Calculated properties

At the DFT (r2SCAN) level, SrCuCl4 in I4/mcm shows a largest single-site spin moment (m_max) of 0.556 μB.
At the DFT (PBEsol) level, Co2Ir3Al4 in Pmmm (spins 120° spiral) shows a largest single-site spin moment (m_max) of 1.758 μB.
At the hybrid DFT (HSE06) level, K2CoTe2 in Ibam (spins ferromagnetic) shows a largest single-site spin moment (m_max) of 2.334 μB.
At the hybrid DFT (HSE06) level, NiGeO3 in Cmcm shows a largest single-site spin moment (m_max) of 1.734 μB.
According to HLE16, BaPbMnO4 in Fmm2 (on the lattice of BaCaMnO4) has a largest single-site spin moment (m_max) of 3.311 μB.
According to hybrid DFT (HSE06), Cs2CrF5 in P4/mmm has a largest single-site spin moment (m_max) of 2.855 μB.
Measurements on CrPO4 (Cmcm) find an ordered moment of 2.55 μB (for Cr, give or take 0.1, at 5 K, by neutron diffraction, on a powder). At the DFT (PBEsol) level, β-chromium orthophosphate (spins alternating (110) planes) shows a largest single-site spin moment (m_max) of 2.787 μB and an energy difference ΔE relative to the ferromagnetically initialised solution of -6.16 meV per Cr atom.
At the DFT (PBEsol) level, neptunium trihydride in P-3m1 (remark: doubtful: the result may have an error that comes from the set-up or the analysis) shows a largest single-site spin moment (m_max) of 2.737 μB.
At the hybrid DFT (HSE06) level, VRhTe in F-43m shows a largest single-site spin moment (m_max) of 2.172 μB.
At the HISS level, ZrVS3Se in Pm (+1.5% uniaxial strain along [010]) (remark: doubtful: the cells may be in different spin or electronic states, so their differences needn't come from the stated change) shows a largest single-site spin moment (m_max) of 1.184 μB.
At the MS2 level, Cs2RuI6 in Fm-3m (on the lattice of Rb2RuI6) shows a largest single-site spin moment (m_max) of 1.360 μB.
At the hybrid DFT (HSE06) level, CsErSe2 in R-3m (on the lattice of CsErS2) shows a largest single-site spin moment (m_max) of 2.968 μB.